DFT results

a Mn2PAs(010) slab (Pmc21) (film thickness 11.8 Å) was studied in GGA-PBEsol, where its net magnetization equals 0.9 μB per atom. Within r²SCAN, NiWO4 (P2/c) is found to have a net magnetization of 0.3 μB per atom. ScAl3O6 (R3) was studied in GW (G0W0 from PBE), where its calculated VBM–CBM gap equals 8.0 eV. a SnGe3Te4(010) slab (Cm) (film thickness 10.6 Å) was studied in MS2 (remark: doubtful: it includes the strain energy of another functional's geometry), where its surface energy γ equals 0.4 J m⁻². SbSI (Pnma) was studied in PBE+D3, where its mean atomic volume equals 31 A^3/atom. As measured, it has a volume of 29.73 Å³/atom (diffraction). BaSr3Sn4O12 (Im-3m) was studied in GGA-PBEsol (remark: doubtful: the cell and its end members may not have kept one structure), where its ΔH_mix relative to BaSnO3 (Pm-3m) and SrSnO3 (Pm-3m) equals 0.870 meV per atom. An I-for-Se substitution (ISe) in beta-InSe (P63/mmc) (site fraction 1/16) was studied in PBE+D3(BJ), where its calculated maximum gap around the Fermi energy equals 0.327 eV and its calculated E_LUMO − E_HOMO equals 0.000 eV. As measured, undoped InSe (P63/mmc) has a band gap of 1.34 eV (single crystal, 17 K, optical absorption edge). Within GGA-PBEsol, La6TiVO12 (P-62m) is found to have a mean atomic volume of 20 A^3/atom. Within GFN1-xTB (tight binding), Al3InGa2P3As3 (Cm) is found to have an isotropic aggregate VP of 5.011 km/s, a polycrystalline transverse sound velocity of 2.674 km/s and a Debye temperature ΘD from the average sound velocity of 314.7 K. A sheet of Sn2S3Se (Cm) (2 layers) was studied in rev-vdW-DF2 (remark: doubtful), where its E_vac − E_CBM equals 5.4 eV. Within PBE+D3, the (10-10) surface of Mg2CdO3 (P-3m1) (10.8 Å film) (remark: doubtful: it includes the strain energy of another functional's geometry) is found to have a surface energy γ of 2.5 J m⁻². Br substituting for S in pyrite-type CdS2 (Pa-3) (1 in 16) was studied in LDA (remark: doubtful), where its net μ_spin per cell equals 1 Bohr magnetons. A N-for-Se substitution (NSe) in YSeH (P-6m2) (site fraction 1/8) was studied in HSE, where its calculated maximum gap around the Fermi energy equals 1.524 eV, its calculated E_LUMO − E_HOMO equals 0.410 eV, its net μ_spin per cell equals 0.999 Bohr magnetons and its largest single-site spin moment (m_max) equals 0.570 Bohr magnetons. Within PBE+D3(BJ), a sheet of In2GaAlSe6 (Cm) (2 layers) is found to have a mean NN distance of 2.497 Å, a vertical distance between the top and bottom atoms of 9.595 Å and an average spacing between neighboring layers of 6.003 Å. quartz-type AlAsO4 was studied in GGA-PBE, where its average electron effective mass equals 0.53 m_e. An atomically thin sheet of ZnGeBr6 (R3) (2 layers thick) was studied in HSE06@PBE, where its calculated VBM–CBM gap equals 2.4 eV.